Simulation summary

Formula, Space group, System, Functional, Remark, Result, lab value
C₂H₆Hg₂O₆S₂, #15, at a pressure of 6 GPa, HSE06+D3, -, calculated smallest direct gap 4.221 eV; hole mass (harmonic mean over directions) 1.635 m_e, -
tungsten diselenide, #187, -, r²SCAN+rVV10, -, calculated smallest direct gap 1.617 eV, WSe2 (P63/mmc): smallest direct gap 1.62 eV (spectroscopic ellipsometry)
YHf₂NbO₈, #119, -, BLYP, -, calculated smallest direct gap 2.691 eV, -
Ir₈Te₅S₇, #1, "+2.4% (001) biaxial strain, out-of-plane dimension fixed", HSE06, doubtful, calculated smallest direct gap 0.520 eV; median energy of the optical transitions 2.802 eV, -